Computed values

Task: estimate the r2SCAN result for NaLiZrWN4 (Pc).
Answer: elastic shear modulus 33.5 GPa and Young's modulus E 85.8 GPa

Q: What does r2SCAN give for LuYMgS4 (Imma)?
A: The elastic shear modulus is 28 GPa and the Young's modulus E is 73 GPa.

Task: estimate the r2SCAN result for LuOSe (C2/m).
Answer: elastic shear modulus 53 GPa and Young's modulus E 136 GPa

Q: What does r2SCAN+rVV10 give for Ag2In2TeSe3 (C2)?
A: The elastic shear modulus is 13 GPa and the Young's modulus E is 35 GPa.

Task: estimate the r2SCAN+rVV10 result for In6Ga2SeS7 (Pm).
Answer: elastic shear modulus 22 GPa and Young's modulus E 55 GPa

Q: What does r2SCAN give for thallous oxide (R-3m)?
A: The elastic shear modulus is 10 GPa and the Young's modulus E is 26 GPa.

Q: What does r2SCAN give for Ta6Nb4O7 (P4/mmm)?
A: The elastic shear modulus is 111 GPa and the Young's modulus E is 291 GPa.

Q: What does r2SCAN give for Fe3Al2Si3 (P-1)?
A: The elastic shear modulus is 132 GPa and the Young's modulus E is 322 GPa.
Experiment gives it a shear modulus of 102 GPa (polycrystal, 98% dense, ultrasonic sound velocities) and a Young's modulus of 249 GPa (polycrystal, 98% dense, ultrasonic sound velocities).